DFT results

Formula, Symmetry, System, Theory, Remark, Result, experimental value
NdMn2Si2, I4/mmm, -, PBEsol+U, -, DOS near E_F (about ±0.4 eV) 0.665 states/eV per atom; spin polarization near the Fermi level -5.62 %; highest spin magnetic moment among all atomic sites 2.951 Bohr magnetons, "ordered moment = 2.83 μB (for Nd, 1.6 K, neutron diffraction)"
orthorhombic GeHfO8Sn2, Cmm2, "neutral vacant O site (VO) (site 3 of 4), 24-atom cell", RPBE, -, calculated largest spacing between adjacent energy levels near the Fermi level 1.723 eV; calculated E_gap (HOMO-LUMO) 1.723 eV, -
tetragonal AlAs2Ga2P, I-4m2, -, HSE06@PBE, -, calculated min. direct gap 2.151 eV, -
HfZrSiGeO8, Pm, -, DFT-PBE, -, mean separation ⟨d⟩ between silicon and its 5 closest neighbors 1.772 Å; mean separation ⟨d⟩ between germanium and its 5 closest neighbors 1.844 Å, -
wurtzite InN, -, "(11-20)-oriented surface, 7.0 Å film", DFT-HSE06, -, E_vac − E_CBM 4.50 eV, InN (P63mc): electron affinity = 5.8 eV (approximate value)
trigonal Al2InP3, P3m1, "(11-20)-oriented surface, 7.9 Å film", PBE+D3(BJ), -, E_vac − E_CBM 4.19 eV, -
monoclinic In3SSe2, Cm, -, PBE+D3(BJ), -, electron effective mass 0.10 m0, -
hexagonal close-packed Y, -, "(11-20)-oriented surface, 9.0 Å film", DFT-PBEsol, -, work function 3.04 eV, Y (P63/mmc): work function = 3.1 eV (photoelectric measurement)
monoclinic Ge2Pt3Zn3, Pm, "substitutional In impurity at the Zn site (InZn) (next to 5 Pt and 1 Zn), 1 in 12", MACE-MPA-0 (machine-learned potential), doubtful: it relaxed to a cell whose proportions differ from the given one's by over 8%, energy of substitution 0.06 eV, -
Li3In, I4/mmm, "(100) surface, 4.2 Å film", DFT-r2SCAN, -, work function 3.11 eV, -
hexagonal C6Yb, P63/mmc, "neutral interstitial N atom (N(i)), 56-atom cell, C-rich", RPBE, doubtful: it includes the strain energy of another functional's geometry, defect formation enthalpy ΔH_f 1.27 eV, -
CePtSi2, Cmcm, "(001) surface, 8.5 Å film", DFT-PBE, -, net magnetic moment μ 0.02 μB/atom, -
orthorhombic AgAs2, Pnnm, "(001)-oriented surface, 4.5 Å film", DFT-PBEsol, doubtful: it includes the strain energy of another functional's geometry, E_surf 0.80 J m⁻², -
SiO2, C2221, -, DFT (LDA), -, calculated bandgap 5.52 eV, SiO2 (phase not stated): band gap = 9.0 eV (indirect)
rhombohedral Pb4S3Se, R-3m, "(11-20)-oriented surface, 10.7 Å film", PBE+rVV10L, -, calculated min. direct gap 0.208 eV, -
Li2CrO3, Cc, "(010) surface, 12.7 Å film", DFT (LDA), -, DOS near E_F (about ±0.2 eV) 0.390 states/eV per atom; spin polarization near the Fermi level 99.97 %; highest spin magnetic moment among all atomic sites 2.430 Bohr magnetons, -
InGaO3, R3c, -, DFT-PBEsol, -, mean atomic volume 11.1 Å³/atom, InGaO3 (P63/mmc): volume = 11.42 Å³/atom (diffraction)
orthorhombic Si4TaTi, F222, "(110)-oriented surface, 6.2 Å film", DFT-r2SCAN, -, E_surf 2.56 J m⁻², -
HfZr, P-6m2, "neutral Hf vacancy, 36-atom cell", DFT-PBE, -, average outward displacement of the defect's nearest neighbors -0.008 Å; maximum host-atom displacement 0.030 Å, -
KNa2BN2, I4/mmm, "Cu substituting for Na, 1 in 10", DFT-r2SCAN, -, c-axis length 10.18 Å; mean dopant-site bond length (CN = 4) 2.210 Å; ΔV_atom/V_atom 0.859 %, -
In5PAs2Sb2, R3m, "(11-20) surface, 8.9 Å film", PET-MAD-S 1.6 (machine-learned potential), -, E_surf 0.49 J m⁻², -
orthorhombic CuLa2O4, -, "substitutional Li impurity at the Cu site (LiCu), 1 in 4", DFT-PBE, -, DOS near E_F (about ±0.4 eV) 0.120 states/eV per atom, -
rhombohedral AlInPSb, R3m, "(11-20)-oriented surface, 6.4 Å film", HSE06@PBE, -, ionization potential 5.43 eV, -
3R delafossite CuO2Y, -, "substitutional Zn impurity at the Cu site (ZnCu), 1 in 7", DFT-PBEsol, -, energy of substitution 0.85 eV, -
BAl2P2As, Imm2, "(100) surface, 7.3 Å film", DFT-PBE, -, E_vac − E_CBM 4.51 eV, -
rhombohedral Al3GaO6, R3, "substitutional Cd impurity at the Ga site (CdGa), 1 in 4", RPBE, doubtful: it includes the strain energy of another functional's geometry, energy of substitution 4.32 eV, -
ZrTa2C3, P-3m1, "(10-10) surface, 11.0 Å film", WC, -, DOS near E_F (about ±0.2 eV) 0.278 states/eV per atom, -
trigonal SSeW, P-3m1, "free-standing 2D crystal, 1 layer", DFT-PBE, doubtful: it includes the strain energy of another functional's geometry, E_form -0.69 eV atom⁻¹, -
cubic HfN4Ti3, Pm-3m, -, PET-OMAD-S (machine-learned potential), -, E_form -1.93 eV atom⁻¹, -
monoclinic C3Nb4V2, C2/m, "(110)-oriented surface, 9.0 Å film", DFT-PBE, -, work function 3.18 eV, -
trigonal Al3GaN2P2, P3m1, -, PET-OMAD-S (machine-learned potential), -, E_form -0.56 eV atom⁻¹, -
rhombohedral C2N3NbTi4, R3m, -, SevenNet-0 (machine-learned potential), -, elastic stiffness c44 175.9 GPa; Poisson's ratio (Voigt–Reuss–Hill average) 0.291, -